DFT results

- zirconium titanate (P-4m2), at 6 GPa: rigid-ion Morse (force field) cell volume per atom 11 Å³/atom
- TaCrMo4N6 (tantalum chromium molybdenum nitride) (P3m1): PET-OMat-S (machine-learned potential) (remark: without LO-TO splitting) top zone-centre optical mode 544 1/cm
- Hf2ZrNbN4 (hafnium zirconium niobium nitride) (P2/m): PBE cell volume per atom 12 Å³/atom
- RbMnSb (P4/nmm): PBEsol (remark: doubtful) mh* (harmonic average over directions) 0.732 m_e
- TaVN2 (tantalum vanadium nitride) (P-6m2), -1% biaxial strain in the (0001) plane: PBEsol lowest zone-centre optic mode frequency (negative when imaginary) 233.9 1/cm
- Ti-Nb compound TiNb (P3m1): rev-vdW-DF2 electronic density of states near the Fermi level (within about 0.2 eV) 1.390 states/eV per atom
- Ti-Ru-Ni compound Ti4Ru5Ni (P4/mmm): MACE-MPA-0 (machine-learned potential) incompressibility 219 GPa
- Sr-Hg-Tl-In compound Sr2Hg4TlIn (R-3m), -3.6% uniaxial strain along [0001]: LDA electronic density of states near the Fermi level (within about 0.2 eV) 0.455 states/eV per atom
- HfSn3Se8 (hafnium tin selenide) (Pm-3m), at 8 GPa: rSCAN electronic density of states near the Fermi level (within about 0.4 eV) 0.626 states/eV per atom
- Cr3Se4 (C2/m): PBE cell volume per atom 20 Å³/atom
- MgCuSn (F-43m): SCAN cell volume per atom 19 Å³/atom; vs experiment: volume = 20.09 Å³/atom (diffraction)
- TaWC2 (tantalum tungsten carbide) (P4/mmm), +0.75% biaxial strain in the (001) plane: PBE electronic density of states near the Fermi level (within about 0.2 eV) 0.402 states/eV per atom, mean Fermi velocity ⟨vF⟩ 8.269 10⁵ m/s